With LDA, we obtain for Ca4Zn2NiRu3 (space group Cm) (remark: doubtful: it includes the strain energy of another functional's geometry) a formation energy of -0.07 eV per atom.
Calculations on Re₂FeSn₃ intermetallic (space group Cmmm) with SevenNet-0 (machine-learned potential) yield a formation energy of 0.18 eV per atom.
Calculations on ceria (CeO2) (space group Fm-3m) with GGA-PBEsol (remark: without LO-TO splitting) yield a highest Γ-point phonon frequency of 436 1/cm. In experiments on it, the highest zone-centre phonon is 465 cm⁻¹ (fluorite).
With MACE-MPA-0 (machine-learned potential), we obtain for SrRuTeO₆ (space group P312) a lowest ω_opt(Γ) (< 0 if imaginary) of 110.5 1/cm.
With r2SCAN+rVV10, we obtain for tetragonal WO3 (space group P4/ncc) (-1% biaxial strain in the (001) plane) a calculated Eg of 1.63 eV. Experimentally, unstrained WO3 (phase not stated) has a band gap of 2.8 eV (indirect, approximate).
With RPA@r2SCAN, we obtain for ScHfN2 (space group R-3m) a formation energy of -1.98 eV per atom.
Calculations on strontium nickel phosphide (SrNiP) (space group P6̄m2) with HSE yield a calculated Eg of 0.00 eV.
Calculations on PbTl₂Se₂O₈ (space group R3̄m) with SevenNet-l3i5 (machine-learned potential) yield a formation energy of -0.88 eV per atom.
Calculations on ZrGeO₄ (space group I4̄m2) with rSCAN (remark: doubtful: it includes the strain energy of another functional's geometry) yield a formation energy of -2.67 eV per atom.
Calculations on NaBO₂ (space group Cmc2₁) (under uniaxial strain of -3% in the [010] direction) with GGA-PBEsol yield a strain energy of 1.859 meV per atom and a uniaxial tensile stress (negative in compression) of -1.421 GPa.
Calculations on GaSb₃N₃As (space group P3m1) with r²SCAN yield a theoretical density of 5.672 g/cm^3, a ⟨dNN⟩ of 2.207 Å, a lattice parameter a of 3.619 Å, a c-axis lattice parameter of 14.25 Å and a Sb-site bond distance averaged over the first neighbor shell of 2.348 Å.
Calculations on cesium lutetium scandium fluoride (CsLuScF₇) (space group Amm2) with rSCAN (remark: doubtful: it includes the strain energy of another functional's geometry) yield a formation energy of -4.09 eV per atom.